Cs2CrFeCl6 (C2/m) was studied in r2SCAN, where its largest local magnetic moment (spin contribution) equals 3.417 Bohr magnetons.
Within PBEsol, the (001) surface of FeB (Pnma) (9.9 Å film) is found to have a surface energy of 3.34 J m⁻².
SnAl2Zn3O8 (Cm) was studied in r2SCAN, where its unit-cell parameter a equals 17.16 angstrom, its cell parameter along the b axis equals 3.187 angstrom and its unit-cell parameter c equals 5.502 angstrom.
Within PBE, the (010) surface of TiNbO4 (Cmmm) (13.6 Å film) is found to have a surface energy of 0.42 J m⁻².
MgSrSe2 (110) (P4/mmm) (slab thickness = 8.9 Å) was studied in HSE06@PBE, where its VBM depth below vacuum equals 5.10 eV.
Within PBEsol, a (110) thin film of CdS (cadmium sulfide) (thickness ≈ 10 Å, Te substituted for the outermost S) is found to have a mean nearest-neighbor separation of 2.535 angstrom, an out-of-plane distance between the outermost atoms of 9.414 angstrom and a nearest-neighbor distance between a substituted site and the rest of the film of 2.712 angstrom.
Within revPBE+D3(BJ), ordered Ga0.5Al0.5Sb (11-20) (R3m) (slab thickness = 4.3 Å) is found to have a VBM depth below vacuum of 4.72 eV.
A 2D sheet of MnP2SnS6 (C2) (thickness 1 layer) was studied in rev-vdW-DF2, where its mean nearest-neighbor separation equals 2.191 angstrom, its out-of-plane distance between the outermost atoms equals 3.355 angstrom and its unit-cell parameter a equals 6.316 angstrom.
Within rSCAN, AlB2As2P (P3m1) is found to have an electronic density of states near the Fermi level (within about 0.4 eV) of 0.087 states/eV per atom.
A 2D sheet of 3R-molybdenum ditelluride (3-layer) was studied in r2SCAN+rVV10 (remark: doubtful), where its EA equals 4.04 eV. As measured, MoTe2 (P63/mmc) has an electron affinity of 4.14 eV (film, 5.6 nm, UPS valence edge combined with the Tauc gap).
TiSc2SiO7 (Cm) was studied in rigid-ion Morse (force field), where its V/N equals 12.5 Å³/atom.
Within HSE06, a 2D sheet of Pt3SeS5 (remark: doubtful) is found to have a VBM depth below vacuum of 6.99 eV.